compound & symmetry & case & experiment & method & remark & result \\
\hline
HgCs2ClBr3 & Immm & under biaxial strain of -0.5% in the (100) plane & - & PBEsol & without LO-TO splitting & highest phonon wavenumber at q = 0 (without LO–TO splitting) 182 cm^-1 \\
InZnIrZr & F-43m & uniaxially strained by +1% along [110] & - & PET-OMat-S (machine-learned potential) & - & strain energy Es 0.253 meV atom⁻¹; uniaxial tensile stress (negative in compression) 0.449 GPa \\
Al2Pt2CoLa & Cccm & - & - & r2SCAN & doubtful & N(E) within ~0.4 eV of EF 0.436 states/eV per atom \\
SnInSb & F-43m & keeping the AgSnSb lattice & - & LDA+SOC & - & N(E) within ~0.2 eV of EF 0.580 states/eV per atom; avg. Fermi velocity vF 10.19 10⁵ m/s \\
ordered SiSbTe2.5Se0.5 & P1 & - & - & r2SCAN & - & effective mass of electrons 0.15 m0 \\
ordered Ba0.8Sr0.2Te & I4/mmm & - & - & PBEsol & - & E_f -1.77 eV/atom \\
AcSBr & P4/nmm & - & - & r2SCAN+SOC & - & E_f -2.55 eV/atom \\
ceria (CeO2) & Fm-3m & under biaxial strain of +1% in the (111) plane & unstrained CeO2 (fluorite, Fm-3m): highest zone-centre phonon = 465 cm⁻¹ & optPBE-vdW & without LO-TO splitting & highest phonon wavenumber at q = 0 (without LO–TO splitting) 414 cm^-1 \\
HfSc4Mg3 & P4/mmm & - & - & PET-OMat-S (machine-learned potential) & without LO-TO splitting & highest phonon wavenumber at q = 0 (without LO–TO splitting) 250 cm^-1 \\
AlAuS2 & I-42d & - & - & PET-OMAD-S (machine-learned potential) & without LO-TO splitting & highest phonon wavenumber at q = 0 (without LO–TO splitting) 434 cm^-1 \\
CsSiS3 & P-1 & - & - & PET-OMat-S+D3(BJ) (machine-learned potential) & - & wavenumber of the lowest-lying optical phonon at the Brillouin zone centre (negative if imaginary) 54.85 cm^-1 \\
CoRhTa & P6_3/mmc & under biaxial strain of +1.5% in the (0001) plane & - & MACE-MPA-0 (machine-learned potential) & without LO-TO splitting & highest phonon wavenumber at q = 0 (without LO–TO splitting) 230 cm^-1 \\
ordered Sc0.5In0.5N & R3m & - & - & r2SCAN & - & mean atomic volume 15.1 Å³/atom \\
NbScSrBaO6 & Cm & under biaxial strain of +0.5% in the (001) plane & - & r2SCAN & - & cell parameter a 10.03 Å; b lattice parameter 5.800 Å; cell parameter along the c axis 5.777 Å; ρ 5.574 g/cc; mean nearest-neighbor separation 2.144 Å; distance from strontium to the closest atom in its first coordination shell 2.639 Å \\
HfTi2V6Mn3 & Immm & -3.6% biaxial strain in the (001) plane & - & PET-OMat-S (machine-learned potential) & - & mean atomic volume 13.3 Å³/atom \\
In6AsPS4 & C2/m & - & - & r2SCAN+SOC & - & mean atomic volume 22.0 Å³/atom \\
ZrCuSn & P63mc & - & - & PBEsol & - & N(E) within ~0.2 eV of EF 0.384 states/eV per atom; arithmetic mean of the Voigt and Reuss shear moduli 69.13 GPa; Hill Young's modulus EH 173.7 GPa; elastic constant C11 219.8 GPa; elastic constant C12 86.57 GPa; elastic constant C13 76.07 GPa \\
Cd2ZnBeS2Se2 & Pm & - & - & r2SCAN & - & mean atomic volume 22.4 Å³/atom \\
CaCsP & P4/nmm & at a pressure of 8 GPa & - & PBE0 & - & calculated minimum direct band gap 3.467 eV \\
ordered NaIn0.5Ga0.5Te2 & I-42m & - & - & LDA & - & E_f -0.48 eV/atom \\
VYO4 & I4_1/amd & - & volume = 13.28 Å³/atom (diffraction) & MACE-MPA-0 (machine-learned potential) & - & mean atomic volume 13.9 Å³/atom \\
NiRh2YB & P4/mmm & - & - & GAM & - & calculated band gap Eg 0.00 eV \\
PdY & Cmcm & - & - & PBEsol & - & N(E) within ~0.2 eV of EF 0.681 states/eV per atom; avg. Fermi velocity vF 4.859 10⁵ m/s \\
BiTiTe2 & P-6m2 & - & - & TM & - & E_f -0.46 eV/atom \\
KNaTa2O6 & Fm-3m & -4.5% biaxial strain in the (001) plane & - & LDA & - & calculated band gap Eg 2.22 eV \\
ZrAs2O6F2 & P-3m1 & on the lattice of ZrP2O6F2 & - & PBEsol & - & calculated minimum direct band gap 4.228 eV \\
B2 PdAl & Pm-3m & - & - & HSEsol & - & N(E) within ~0.2 eV of EF 0.255 states/eV per atom; avg. Fermi velocity vF 12.78 10⁵ m/s \\
CuNiSr2As2 & P-6m2 & keeping the Sr2NiCuP2 lattice & - & LDA & - & N(E) within ~0.2 eV of EF 0.368 states/eV per atom \\
Hg2Ge2P3As & C2 & - & - & PBEsol & - & wavenumber of the lowest-lying optical phonon at the Brillouin zone centre (negative if imaginary) 34.26 cm^-1 \\
Co2Si3 & P-3m1 & - & - & HSE06 & - & E_f -0.28 eV/atom \\
AgTi6Ge & P-6m2 & - & - & PET-OMat-S (machine-learned potential) & - & arithmetic mean of the Voigt and Reuss shear moduli 44.76 GPa; Hill Young's modulus EH 119.1 GPa; elastic constant C11 172.9 GPa; elastic constant C12 96.07 GPa; elastic constant C13 80.70 GPa; elastic constant C33 191.8 GPa \\
Hg3SrF8 & Pm-3m & - & - & LDA & - & effective mass of electrons 0.39 m0 \\